DFT results

Experiment gives TiO2 (P42/mnm) an ionisation energy of 7.36 eV (single crystal, (001) face, photoelectron spectroscopy). Calculations on the (001) surface of baddeleyite-type TiO2 (space group P21/c) (5.0 Å film) with DFT (LDA) yield a VBM depth below vacuum of 7.74 eV.
With PBE0@PBE, we obtain for the (100) YTeF surface (space group P4/nmm) (6.1 Å thick layer) a VBM depth below vacuum of 4.82 eV.
With DFT-PBE, we obtain for the (10-10) ScInGa$_2$O$_6$ surface (space group P-3m1) (11.5 Å thick layer) a VBM depth below vacuum of 6.47 eV.
When GaSe (P-6m2) is measured, the ionisation energy is 5.4 eV (ultraviolet photoemission in ultrahigh vacuum). Calculations on a freestanding sheet of 2H ε-gallium selenide (number of layers: 4) with HSE06@PBE yield a VBM depth below vacuum of 5.53 eV.